Calculated properties

## SnGa4S7 [Pc], -1% biaxial strain in the (001) plane
DFT (PBEsol) results
cell volume per atom: 23 Å3/atom
experimental value: unstrained SnGa4S7 (Pc): volume 22.91 Å³/atom (293 K, diffraction)

## Gd6As2P3Te [C2/m, #12]
MACE-MPA-0 (machine-learned potential) results
cell volume per atom: 25 Å3/atom

## Zr2TaC [Cmmm, #65]
PET-OMat-S (machine-learned potential) results
cell volume per atom: 18 Å3/atom

## AlZr6Si [P-6m2, #187]
DFT (PBEsol) results
cell volume per atom: 20 Å3/atom

## Nb7Co6 [R-3m], +1% uniaxial strain along [1-100]
DFT (PBEsol) results
cell volume per atom: 14 Å3/atom

## TiSi [Cmmm]
SCAN+rVV10 results
cell volume per atom: 15 Å3/atom

## Cr3S4 [R-3, #148]
DFT (r2SCAN) results
cell volume per atom: 16 Å3/atom
experimental value: Cr3S4 (C2/m): volume 15.71 Å³/atom (diffraction)

## Hf2Ti2IrCu [P4/mmm], -3.6% biaxial strain in the (001) plane
r²SCAN+SOC results
cell volume per atom: 16 Å3/atom

## CdSc4Sb4Se [R3m]
PET-MAD-S 1.6 (machine-learned potential) results
cell volume per atom: 34 Å3/atom

## Hg5Mg3S8 [R3m, #160], at 2 GPa
DFT (PBEsol) results
cell volume per atom: 24 Å3/atom

## Al3PtIrMo3 [R3, #146]
MACE-MPA-0 (machine-learned potential) results
cell volume per atom: 15 Å3/atom

## Ga7P2As4Sb [R3m]
HSE12s results
cell volume per atom: 23 Å3/atom

## Co5Cr [P-62m, #189]
PET-OMat-S (machine-learned potential) results
cell volume per atom: 11 Å3/atom

## MoCdN2 [P63mc, #186]
BLYP results
cell volume per atom: 13 Å3/atom

## Ga2As2Se3Te3 [P2/m, #10], -1% uniaxial strain along [010]
DFT (r2SCAN) results
cell volume per atom: 26 Å3/atom

## PdO2F [C2221], +3% biaxial strain in the (010) plane
r²SCAN+SOC results
cell volume per atom: 12 Å3/atom